{"formula": "chalcopyrite AgInTe₂", "case": "antimony at the tellurium position (Sb_Te), substitution level 1/16", "experiment": "undoped AgInTe2 (chalcopyrite, I-42d): band gap 0.96 eV", "xc": "HISS", "calculated width of the largest electronic gap close to EF [eV]": 0.620, "total spin moment per cell [μB]": 1, "largest local magnetic moment (spin contribution) [μB]": 0.273}
{"formula": "Hf₃Si₂", "sg": "P4/mbm", "case": "zinc at the silicon position (Zn_Si), substitution level 1/12", "xc": "r2SCAN meta-GGA", "DOS within ~0.4 eV of EF [states/eV per atom]": 0.643}
{"formula": "NbW2S5Te", "sg": "Cm", "case": "sheet, 1 layer", "xc": "DFT-LDA", "DOS within ~0.2 eV of EF [states/eV per atom]": 0.373}
{"formula": "Ba4Nb2O9", "sg": "P63/m", "xc": "HSE06 hybrid DFT", "remark": "doubtful: it includes the strain energy of another functional's geometry", "formation energy per atom [eV atom⁻¹]": -2.98}
{"formula": "Heusler MnCo2Si", "sg": "Fm-3m", "experiment": "ordered moment 3.6 μB (L21, for Mn); MnCo2Si (phase not stated): magnetic anisotropy constant 0.009 MJ/m³ (cubic anisotropy, magnitude only, in-plane easy axis [110], (001) epitaxial annealed film, Brillouin light scattering)", "xc": "DFT (PBEsol)", "DOS within ~0.4 eV of EF [states/eV per atom]": 0.388, "spin polarization near the Fermi level [%]": 57.91, "largest local magnetic moment (spin contribution) [μB]": 2.937, "magnetocrystalline anisotropy energy (MAE, easy axis positive) [meV atom⁻¹]": 0.000, "MAE per unit volume (positive for easy-axis anisotropy) [MJ/m³]": 0.000, "orbital magnetic moment of the most magnetic element [μB]": 0.013}
{"formula": "ZrPd₇As₂", "sg": "I4/mmm", "xc": "PET-OMat-S (machine-learned potential)", "formation energy per atom [eV atom⁻¹]": -0.55}
{"formula": "RhCo₄Pt₃", "sg": "C2/m", "case": "(010) face, 5.3 Å thick film", "xc": "DFT (PBEsol)", "workfunction [eV]": 4.97}
{"formula": "fluorite CeO₂", "case": "neutral interstitial oxygen (Oᵢ), 48-atom supercell, O-rich conditions", "xc": "r2SCAN meta-GGA", "remark": "doubtful: it includes the strain energy of another functional's geometry", "ΔEf [eV]": 1.86}
{"formula": "Fe₇Pt₆", "sg": "R3̄m", "xc": "r2SCAN meta-GGA", "DOS within ~0.4 eV of EF [states/eV per atom]": 0.580, "spin polarization near the Fermi level [%]": -52.39, "largest local magnetic moment (spin contribution) [μB]": 2.920}
{"formula": "ordered Cd₀.₆Zn₀.₄Te", "sg": "Cm", "experiment": "Cd0.6Zn0.4Te (alloy, F-43m): band gap 1.84 eV (film, 4.5 K, exciton photoluminescence plus binding energy)", "xc": "HSE06 hybrid DFT", "calculated VBM–CBM gap [eV]": 1.67}
{"formula": "Mg2YAg", "sg": "Cmcm", "xc": "HISS", "DOS within ~0.4 eV of EF [states/eV per atom]": 0.488}
{"formula": "Ba₃SiGe₂O₉", "sg": "R3̄m", "xc": "HSE06 hybrid DFT", "formation energy per atom [eV atom⁻¹]": -2.52}
{"formula": "TaV₂Ni", "sg": "Ama2", "xc": "PET-OMat-S (machine-learned potential)", "polycrystalline transverse sound velocity [km s⁻¹]": 2.915, "θD from the mean sound velocity [K]": 402.4}
{"formula": "MgCd4Zn3S8", "sg": "Cm", "case": "neutral S vacancy (site 8 of 8), 32-atom cell, from the pure elements", "xc": "r2SCAN+D3(BJ)-ATM", "ΔEf [eV]": 3.31}
{"formula": "RuFeSi", "sg": "Cmcm", "case": "(100) face, 7.6 Å thick film", "xc": "HSE06 hybrid DFT", "remark": "doubtful: it includes the strain energy of another functional's geometry", "surface energy [J m⁻²]": 2.07}
{"formula": "VRu₄Ge₃", "sg": "I4/mmm", "case": "neutral vacancy on the ruthenium sublattice (v_Ru), 32-atom cell, μi = μi(pure element)", "xc": "GAM", "remark": "doubtful: it includes the strain energy of another functional's geometry", "ΔEf [eV]": 2.79}
{"formula": "Sn2GeSiO8", "sg": "Imm2", "xc": "WC", "calculated VBM–CBM gap [eV]": 1.65}
{"formula": "La₂PtCuGe₄", "sg": "Amm2", "case": "(010) face, 4.3 Å thick film", "xc": "HSE06 hybrid DFT", "calculated VBM–CBM gap [eV]": 0.00}
{"formula": "Co3N", "sg": "P6322", "xc": "HSEsol", "largest local magnetic moment (spin contribution) [μB]": 1.760}
{"formula": "BaMgBiF", "sg": "P4/nmm", "case": "chlorine at the fluorine position (Cl_F), substitution level 1/8", "xc": "PBEsol+D3(BJ)", "remark": "doubtful: it includes the strain energy of another functional's geometry", "ΔE_sub [eV]": 2.37}
{"formula": "Hf3ZrIr4Sb4", "sg": "P-42m", "xc": "PET-OMat-S (machine-learned potential)", "formation energy per atom [eV atom⁻¹]": -0.68}
{"formula": "TaNbCSe₂", "sg": "P3m1", "case": "isolated sheet, 2-layer stack", "xc": "rev-vdW-DF2", "remark": "doubtful", "DOS within ~0.2 eV of EF [states/eV per atom]": 0.227}
{"formula": "CsNiC₂N₂Br", "sg": "I4/mmm", "xc": "SevenNet-0 (machine-learned potential)", "mean atomic volume [A^3/atom]": 22.3}
{"formula": "Mo₂VO₆", "sg": "P4₂/mnm", "case": "(001) face, 16.6 Å thick film", "xc": "BEEF-vdW", "remark": "doubtful: it includes the strain energy of another functional's geometry", "surface energy [J m⁻²]": 1.22}